Calculations on TaNb5As2P4 (Imm2) (+1% uniaxial strain parallel to [001]) with DFT (PBEsol) yield a volume per atom of 16.1 A^3/atom.

Calculations on Ag5FBr4 (I4/mmm) (at 1.5 GPa) with DFT (PBEsol) yield a volume per atom of 22.0 A^3/atom.

Calculations on zincblende GaBi with SCAN yield a volume per atom of 31.5 A^3/atom.

With r2SCAN+D3(BJ), we obtain for WMoP2I2 (Pmc21) (-4.5% biaxial strain in the (010) plane) a volume per atom of 20.8 A^3/atom.

With rigid-ion Morse (force field), we obtain for BaZrTi2O7 (Imma) a volume per atom of 12.6 A^3/atom.

With DFT (PBEsol), we obtain for Ta2CrC3 (Immm) (-2% isotropic strain within the (001) plane) a volume per atom of 10.1 A^3/atom.

Calculations on hexagonal La2O3 (P-3m1) (-0.8% isotropic strain within the (0001) plane) with PET-OMat-S+D3(BJ) (machine-learned potential) yield a volume per atom of 16.1 A^3/atom. When unstrained La2O3 (Ia-3) is measured, the volume is 18.62 Å³/atom (diffraction).

With r2SCAN+D3(BJ), we obtain for ordered InSe0.75S0.25 (P3m1) a volume per atom of 28.5 A^3/atom.

With MACE-MPA-0 (machine-learned potential), we obtain for MgHf2O5 (Cmcm) a volume per atom of 13.6 A^3/atom.

With PET-OMat-S (machine-learned potential), we obtain for NiCo2S4 (Fd-3m) (-1.5% uniaxial strain parallel to [001]) a volume per atom of 14.5 A^3/atom.

With DFT (PBEsol), we obtain for SnSi3Se8 (Pmmm) a volume per atom of 22.6 A^3/atom.

With DFT (PBE), we obtain for AgAl3 (P4/mmm) (-2% isotropic strain within the (001) plane) a volume per atom of 16.2 A^3/atom.

Calculations on TiNbC2 (P4/mmm) (under 1.5 GPa pressure) with revPBE yield a volume per atom of 10.8 A^3/atom.

With SevenNet-0 (machine-learned potential), we obtain for Ge3Si3N8 (Cc) a volume per atom of 11.7 A^3/atom.

With r2SCAN meta-GGA, we obtain for Ta6NbC7 (Immm) (-1% isotropic strain within the (001) plane) a volume per atom of 11.0 A^3/atom.

With DFT (PBEsol), we obtain for YScIr4 (F-43m) a volume per atom of 17.0 A^3/atom.

Calculations on ScGe2SbSe5 (P3m1) with rVV10 yield a volume per atom of 25.1 A^3/atom.

Calculations on HfPbGeSiO8 (P2) with MACE-MPA-0 (machine-learned potential) yield a volume per atom of 10.9 A^3/atom.

With DFT (PBE), we obtain for WNb (Imma) a volume per atom of 17.0 A^3/atom.

Calculations on BaPd2SbBi (Pmm2) (-2.4% isotropic strain within the (001) plane) with SevenNet-0 (machine-learned potential) yield a volume per atom of 25.8 A^3/atom.

With SevenNet-l3i5 (machine-learned potential), we obtain for AlBiO4 (P3221) a volume per atom of 16.4 A^3/atom.

Calculations on Li3CrB2O6 (P21/c) with PBE+U yield a volume per atom of 9.3 A^3/atom.

Calculations on YSc3InN5 (Imm2) with DFT (PBEsol) yield a volume per atom of 12.1 A^3/atom.

Calculations on MgZn3S4 (P3m1) with DFT (PBE) yield a volume per atom of 21.1 A^3/atom.